DFT results

formula, space group, system, theory, remark, result, observed
CsRbMgPb, Ama2, on the lattice of CsKMgPb, HSE12s, -, computed minimum direct band gap 0.404 eV, -
Ca2O4Tc, I4/mmm, -, PBEsol, -, enthalpy of formation -2.42 eV atom⁻¹, -
ordered Hf0.5Zr0.5MoN2, P3m1, -, rev-vdW-DF2, -, N(E) within ~0.2 eV of E_F 0.464 states/eV per atom, -
ZrSi3CGe3, P3m1, -, rSCAN, -, N(E) within ~0.2 eV of E_F 0.057 states/eV per atom, -
MoPt2Se3Te3, P3m1, -, PBEsol+DMFT, -, largest lasting magnetic moment of any d shell in the paramagnetic regime 1.002 Bohr magnetons; largest instantaneous d-shell magnetic moment 2.124 Bohr magnetons; mass enhancement factor 1.767, -
NdPb2Pd2, I4/mmm, -, PBEsol+SOC, "not the ground state; doubtful: the cells may be in different spin or electronic states, so their differences needn't come from the stated change", N(E) within ~0.2 eV of E_F 3.070 states/eV per atom; largest orbital moment magnitude on any atom 4.486 Bohr magnetons, -
Al2C6Cl10N2S4, P-1, -, DD-r2SCANH, -, computed minimum direct band gap 2.520 eV, -
C3H3IO2, Cmce, at p = 1 GPa, r2SCAN+rVV10, -, computed energy band gap 2.63 eV, -
ordered In0.5Ga0.5P0.5Sb0.5, P3m1, -, PBEsol, -, bulk modulus 58 GPa, -
CrOs3, Pmmn, -, HISS, -, lowest optical phonon frequency at Γ (imaginary shown as negative) 100.1 cm-1, -
Ni3Se4V, Imm2, -, r2SCAN, -, enthalpy of formation -0.46 eV atom⁻¹, -
FeGaPdRh, F-43m, -, PBEsol, doubtful: the cell is unstable against strain in DFT, single-crystal elastic constant C11 182.0 GPa; single-crystal elastic constant C12 207.3 GPa; single-crystal elastic constant C44 83.77 GPa, -
Cs3I2ORb, Immm, "(001)-plane biaxial strain: +2%, cell clamped out of plane", HSE06, -, mean nearest-neighbor separation 3.158 Å; shortest Rb–X distance (X in the first shell) 2.925 Å; distance from Rb to its farthest first-shell neighbor 2.925 Å, -
AlLa2Pd, P4/mmm, -, OFR2, -, volume 25.2 Å³/atom, -
MgPb2Se3, Immm, -, PBEsol, -, direction-averaged hole mass m_h (harmonic mean) 0.188 mₑ, -
rhombohedral perovskite potassium niobium oxide, -, (11-20) in-plane biaxial strain of -1.5%, WC, -, electron effective mass m* 0.42 mₑ, -
CoFe8, I4/mmm, -, PBEsol+DMFT, -, largest lasting magnetic moment of any d shell in the paramagnetic regime 2.016 Bohr magnetons; largest instantaneous d-shell magnetic moment 2.471 Bohr magnetons, -
ordered Bi2S0.5Se0.5Te2, Cm, -, r2SCAN+rVV10, -, direction-averaged hole mass m_h (harmonic mean) 0.282 mₑ, -
tetrabasic lead sulfate (O8Pb5S), -, "(001)-plane biaxial strain: +2%, cell clamped out of plane", r2SCAN, -, E_strain 2.975 meV per atom; mean in-plane stress σ_∥ (positive = tensile) 1.257 GPa, -
Cu4AlInS6, Cm, -2% uniaxial strain along [001], HSE06, -, N(E) within ~0.4 eV of E_F 0.402 states/eV per atom; E_strain 1.611 meV per atom; uniaxial stress σ (positive in tension) -1.304 GPa, -
D019 Ir3W, -, (11-20) in-plane biaxial strain of -0.8%, PBEsol, -, volume 14.2 Å³/atom, unstrained Ir3W (P63/mmc): volume 14.35 Å³/atom (diffraction)
Cd6S2SeTe3, C2/m, -, PET-OMat-S (machine-learned potential), -, G_H 22.03 GPa; VRH Young's modulus 58.19 GPa; Poisson's ratio (Voigt–Reuss–Hill average) 0.321; longitudinal sound velocity v_l (polycrystalline) 3.564 km/s; S-wave velocity of the polycrystalline material 1.831 km/s; θ_D^el 208.0 K, -
AgPtRu6, P4/mmm, -, r2SCAN+SOC, -, N(E) within ~0.2 eV of E_F 1.250 states/eV per atom, -
Ge2PbSi5, Pmm2, -, HSE06, -, computed minimum direct band gap 0.721 eV, -
molybdenum diselenide, C2/m, (100) in-plane biaxial strain of +1.5%, rVV10, -, E_strain 4.617 meV per atom; mean in-plane stress σ_∥ (positive = tensile) 2.324 GPa, -
Br6Li2Sn, P-31m, -, r2SCAN+D3(BJ), -, enthalpy of formation -1.42 eV atom⁻¹, -
Ga2In, I4/mmm, (001) in-plane biaxial strain of +1%, r2SCAN, "doubtful: the k-mesh, or the interpolation on it, may be too coarse", c lattice constant 10.91 Å; mass density 6.632 g/cm³; mean nearest-neighbor separation 2.930 Å; shortest Ga–X distance (X in the first shell) 2.829 Å; distance from Ga to its farthest first-shell neighbor 3.465 Å; lattice strain perpendicular to the (001) planes -0.555 %, -
Al8Ga4PdPtY2, I4/mmm, -, r2SCAN, -, N(E) within ~0.4 eV of E_F 0.214 states/eV per atom, -
F5GaMg, C2/c, -, TM, -, computed energy band gap 5.41 eV, -
Na2PRb, Pmmn, -, r2SCAN, -, volume 29.8 Å³/atom, -
InGa3N2As2, R3m, at 8 GPa, PBEsol, -, volume 16.3 Å³/atom, -
Al3Ni2Ru4SiTi2, I4mm, (001) in-plane biaxial strain of -2%, PBEsol, -, N(E) within ~0.4 eV of E_F 0.430 states/eV per atom; E_strain 14.71 meV per atom; mean in-plane stress σ_∥ (positive = tensile) -8.972 GPa, -